{"compound": "La6 N2 Sn3", "space_group": "I4/mmm, No. 139", "method": "r2SCAN", "volume [Å³/atom]": 30}
{"compound": "Sc11Mg9Ni4", "space_group": "Cmmm", "method": "r2SCAN", "volume [Å³/atom]": 21}
{"compound": "IrPS", "space_group": "P213", "method": "r2SCAN", "volume [Å³/atom]": 15}
{"compound": "Be1 Se3 Zn2", "space_group": "I4̄m2, No. 119", "method": "r²SCAN+rVV10", "volume [Å³/atom]": 21}
{"compound": "BaTe2S", "space_group": "P-421m", "method": "r²SCAN+rVV10", "volume [Å³/atom]": 33}
{"compound": "Pb2TeCl2", "space_group": "Pnma", "method": "r²SCAN+rVV10", "volume [Å³/atom]": 31}
{"compound": "Ba24 O36 Re1 Zr5", "space_group": "P3̄, No. 147", "method": "r2SCAN", "volume [Å³/atom]": 18}
{"compound": "Sm3ErO6", "space_group": "R-3", "method": "r2SCAN", "volume [Å³/atom]": 16}
{"compound": "hexagonal antiperovskite Ba₃SbN", "method": "r²SCAN+rVV10", "volume [Å³/atom]": 33}
{"compound": "Ir3 Ni1 Y2", "space_group": "R3̄m, No. 166", "method": "r2SCAN", "volume [Å³/atom]": 17}
{"compound": "Sr3In7Sn4", "space_group": "Immm", "method": "r²SCAN+rVV10", "volume [Å³/atom]": 29}
{"compound": "Na3 Si1 Te3", "space_group": "P2₁/c, No. 14", "method": "r²SCAN+rVV10", "volume [Å³/atom]": 30, "experiment": "volume = 30.87 Å³/atom (diffraction)"}
{"compound": "Cd8 Hg7 Re1 S8 Te8", "space_group": "P1, No. 1", "method": "r²SCAN+rVV10", "volume [Å³/atom]": 29}
{"compound": "Al8 Be8 N24 Ru1 Si7", "space_group": "P1, No. 1", "method": "r2SCAN", "volume [Å³/atom]": 9}
{"compound": "Br6 Na3 Sm1", "space_group": "R3, No. 146", "method": "r²SCAN+rVV10", "volume [Å³/atom]": 31}
{"compound": "Be2 Cd1 Se3", "space_group": "Cmc2₁, No. 36", "method": "HSE06", "volume [Å³/atom]": 20}
{"compound": "Al3 Fe5 Ge2", "space_group": "Cmcm, No. 63", "method": "r2SCAN", "volume [Å³/atom]": 14}
{"compound": "F48 Lu1 Mo8 Y7", "space_group": "R3̄, No. 148", "method": "r²SCAN+U", "volume [Å³/atom]": 18}
{"compound": "Cd1 O16 Pb15", "space_group": "Cm, No. 8", "method": "HSE06+D3", "volume [Å³/atom]": 18}
{"compound": "Sr3CrN3", "space_group": "P63/m", "method": "r2SCAN", "volume [Å³/atom]": 20}
{"compound": "Ba3CaTi4O12", "space_group": "I4mm", "method": "r²SCAN+rVV10", "volume [Å³/atom]": 13}
{"compound": "Mg5VO6", "space_group": "C2/m", "method": "HSE06", "volume [Å³/atom]": 9}
{"compound": "Co1 Ge1 Sc2 Si1", "space_group": "C2/m, No. 12", "method": "r2SCAN", "volume [Å³/atom]": 16}
{"compound": "Bi1 Te2 Tl3", "space_group": "I4/mmm, No. 139", "method": "r²SCAN+rVV10", "volume [Å³/atom]": 32}
{"compound": "Ca1 Rb1 Sb1", "space_group": "P4/nmm, No. 129", "method": "r2SCAN", "volume [Å³/atom]": 41}
{"compound": "Hf1 Pt8", "space_group": "I4/mmm, No. 139", "method": "r2SCAN", "volume [Å³/atom]": 16}
{"compound": "Cr2 O5 Ti1", "space_group": "Cmcm, No. 63", "method": "HSE06", "volume [Å³/atom]": 11}
{"compound": "Ca2PbO4", "space_group": "Pbam", "method": "r²SCAN+rVV10", "volume [Å³/atom]": 14, "experiment": "volume = 13.73 Å³/atom (diffraction)"}
{"compound": "Mg1 Ni2 Sb1", "space_group": "Fm3̄m, No. 225", "method": "PBEsol", "volume [Å³/atom]": 14, "experiment": "volume = 13.84 Å³/atom (diffraction)"}
{"compound": "Hf15 Mo1 O56 Y16", "space_group": "R3̄m, No. 166", "method": "r2SCAN", "volume [Å³/atom]": 13}
{"compound": "Sc2Ni21B6", "space_group": "Fm-3m", "method": "r2SCAN", "volume [Å³/atom]": 10, "experiment": "volume = 10.25 Å³/atom (293 K, diffraction)"}
{"compound": "Nb6 Os1 Pd1", "space_group": "Pm3̄, No. 200", "method": "r2SCAN", "volume [Å³/atom]": 17}